crystal  space group  system  experiment  method  remark  result
As2S3  Pna21  -  As2S3 (P21/c): volume = 23.38 Å³/atom (diffraction)  r²SCAN+rVV10  -  volume per atom 25.0 Å³ per atom
NiTiSi2O7  P1  -  -  r²SCAN+U  -  volume per atom 10.8 Å³ per atom
Mg3Hf2TiPt6  I4/mmm  -  -  r2SCAN  -  theoretical VBM–CBM gap 0.00 eV
Sr2LaO3  C2/m  -  -  r²SCAN+rVV10  -  E_f -3.05 eV atom⁻¹
monoclinic Al3ScO6  #8  -  -  r2SCAN  -  crystal density 3.59 g cm⁻³; signed distance to the hull of all other phases (positive above) 60 meV atom⁻¹; E_coh 6.57 eV atom⁻¹
zincblende magnesium selenide  #216  -  MgSe (Fm-3m): bulk modulus = 62.8 GPa (powder, energy-dispersive X-ray diffraction under pressure)  r2SCAN  -  K_0 50 GPa
tetragonal Ni4PaDy3B16  #119  -  -  r2SCAN  -  volume per atom 10.0 Å³ per atom
trigonal ZnZrPN  #156  -  -  r²SCANh  -  ε_s 33.6
TlTiSe2  P63/mmc  -  -  PBEsol  -  volume per atom 22.6 Å³ per atom
Cd2GaAsS2  Pmn21  (132) surface  -  r²SCAN+rVV10  -  γ_surf 0.66 J/m2
orthorhombic Ga2NaKSb8  #31  temperature: 600, bands: hse06, carriers: electrons, doping: 19  -  AMSET without the carriers' screening of phonons (r²SCAN's bands fitted to HSE06's, with spin-orbit coupling)  -  1/τ_POP (electrons, pure crystal, 600 K) 54.5 per ps; AMSET thermopower at n = 10¹⁹ cm⁻³ and T = 600 K -375 μV/K
tetragonal HfCu2O4  #88  temperature: 300  -  Boltzmann equation in PET-OMat, on a structure that the potential relaxed and DFT didn't  -  average phonon linewidth-to-frequency ratio at 300 K from the Boltzmann transport equation with a machine-learned interatomic potential 1.67 %; coherence fraction κ_C/κ_L at 300 K (MLIP, BTE) 5.41 %; fraction of the scattering of heat-carrying phonons arising from four-phonon (4ph) processes at 300 K in a Boltzmann transport calculation with a machine learning interatomic potential (MLIP) 4.0 %; thermal-conductivity-weighted median phonon mean free path at 300 K from the BTE with a machine-learning interatomic potential 41.0 nm
LiBe2AlGe4S8Cl8  P1  -  -  r2SCAN  -  E_f -1.06 eV atom⁻¹
Sr2OCl2  Ibam  (211) surface  -  r2SCAN  -  γ_surf 0.44 J/m2
tetragonal NiAs2O4 (110)  #135  -  -  r²SCAN+U  -  ionization potential 6.25 eV
hexagonal WTiMgBa3O9  #186  -  -  HSE06  -  theoretical minimum direct energy gap 4.44 eV; theoretical fundamental gap including spin–orbit effects 4.38 eV; crystal density 6.55 g cm⁻³; signed distance to the hull of all other phases (positive above) 5 meV atom⁻¹
monoclinic AgAsS2  #9  -  -  r2SCAN  -  high-frequency dielectric constant ε_∞ (r2SCAN) 10.32
monoclinic Cr20O29S  #5  -  -  r²SCAN+U  -  E_f -2.28 eV atom⁻¹
Ba2Sc2O5  Pbam  (210) surface  -  r2SCAN  -  γ_surf 0.95 J/m2
Rb2PtAs2  Cmcm  -  -  an optimally tuned hybrid (PBE-based)  -  tuned short-range Hartree–Fock exchange fraction 18.9 %; spread of the Wannier function used for tuning 1.44 Å²
tetragonal RhZr4N2  #139  -  -  r2SCAN  -  volume per atom 15.3 Å³ per atom
cubic Be3Co4Ti  #229  -  -  r2SCAN  -  total magnetic moment per atom 0.00 μB per atom
CuAu-ordered GaInP2  #115  -  GaInP2 (alloy, F-43m): band gap = 1.9 eV (295 K)  HSE06  -  theoretical VBM–CBM gap 1.75 eV
trigonal MgLa2NS2  #164  -  -  r²SCAN+rVV10  -  G 52 GPa; E 132 GPa
rocksalt manganese mononitride (210)  -  -  -  r2SCAN  -  γ_surf 1.49 J/m2
brookite TiO2  Pbca  -  band gap = 3.2 eV (brookite, direct)  HSE06  -  theoretical VBM–CBM gap 3.91 eV
orthorhombic Al9Rh4Sc11  #65  -  -  r2SCAN  -  resistivity ρ at 300 K 46.6 μΩ·cm
TlCu3S2  Pbcn  -  -  r2SCAN  -  crystal density 6.64 g cm⁻³; signed distance to the hull of all other phases (positive above) 39 meV atom⁻¹; E_coh 3.54 eV atom⁻¹
hexagonal osmium monoboride  -  -  -  r2SCAN  -  width of the transparency window above the lowest plasmon 0.00 eV; hyperbolic window width ΔE 0.00 eV; chroma C* 8; perceptual lightness L* 66; CIELAB a* -2; b* -8
monoclinic AlCsSeS  #14  temperature: 300  -  r2SCAN  -  c-axis lattice thermal conductivity at 300 K from the Boltzmann transport equation with r2SCAN 2.10 W/(m K)
orthorhombic CoV2O6 (cobalt metavanadate)  #60  -  CoV2O6 (C2/m): ordered moment = 4.77 μB (for Co, including a large orbital part, at 4 K, by neutron diffraction, on a powder); CoV2O6 (P-1): saturation moment per atom = 0.3222 μB (powder, in a saturating field, 2 K, magnetisation isotherm)  r²SCAN+U  the magnetic order is undecided  maximum magnetic moment on an individual atom 2.57 Bohr magnetons; μ_0M_s 0.39 T; energy gain of the FM state over the most stable alternative spin configuration 0.0 meV per magnetic atom
HgIn2SnP4  I-42m  temperature: 300, grain: 50  -  Boltzmann equation in PET-MAD, on a structure that the potential relaxed and DFT didn't  -  mean LTC at 300 K (phonon Boltzmann equation, machine-learned force field) 8.47 W/(m K); MLIP-BTE lattice thermal conductivity κ_L in the best-conducting direction at 300 K 8.63 W/(m K); κ_L along the lowest-κ direction at 300 K (MLIP, BTE) 8.15 W/(m K); max/min LTC anisotropy at 300 K (MLIP-BTE) 1.06; average isotopically pure lattice thermal conductivity at 300 K (BTE, machine-learning potential) 8.61 W/(m K); average phonon linewidth-to-frequency ratio at 300 K from the Boltzmann transport equation with a machine-learned interatomic potential 0.58 %